At the PBEsol level, rhombohedral nickel titanate (R-3, No. 148) (ordered R-3 structure with 62% unlike-atom pairs) (remark: not the ground state) shows a volume of 9.9 Å³ per atom.

Experiment gives C6H14N8NiO2 (P21/c) a volume of 8.97 Å³/atom (100 K, diffraction). According to rev-vdW-DF2, monoclinic C6H14N8NiO2 (P2_1/c, No. 14) has a volume of 8.8 Å³ per atom.